DFT results

crystal	space group	system	functional	remark	result	measured
BaCd₂	Imma	(110) facet, 6.6 Å film	DFT-PBEsol	-	vacuum work function 2.9 eV	-
scheelite-type BaWO₄	I4₁/a	(001) facet, 12.5 Å film	MACE-MPA-0 (machine-learned potential)	-	E_surf 0.4 J m-2	-
TiSn₃S₄Te₄	Cm	neutral S on the Sn site (SSn) (next to 3 S and 3 Te), 24-atom cell, from the pure elements	r2SCAN+SOC	doubtful: it includes the strain energy of another functional's geometry	E_form 1.4 eV	-
MnCo₂Ni₄Pt	Fmm2	-	MACE-MPA-0 (machine-learned potential)	-	transverse sound velocity vt of the polycrystalline aggregate 2.861 km s⁻¹; Debye temperature ΘD from the average sound velocity 416.0 K	-
SnMoTe₄	P6̄m2	neutral interstitial Sn (Snᵢ), 24-atom cell, from the pure elements	r2SCAN+rVV10	doubtful	E_form 0.1 eV	-
NaAgZnSnS₄	I4̄	-	DFT (LDA)	-	E_mix (ref. Ag₂ZnSnS₄ and Na₂ZnSnS₄, both I4̄2m) 0.918 meV per atom; Hill-averaged shear modulus GH 14.97 GPa; VRH-averaged elastic modulus E 41.24 GPa; max. Γ phonon freq. (computed cell) 345.2 cm⁻¹; ν_VRH 0.377; vL (polycrystal) 4.338 km s⁻¹	-
Mo10Si5P	C2	neutral Mo vacancy (6-fold site), 32-atom cell, from the pure elements	WC	doubtful: it includes the strain energy of another functional's geometry	E_form 1.2 eV	-
ZrO₂	C2/m	-	SevenNet-l3i5 (machine-learned potential)	-	atomic volume 15 Å³ per atom	ZrO2 (P21/c): volume 11.70 Å³/atom (diffraction)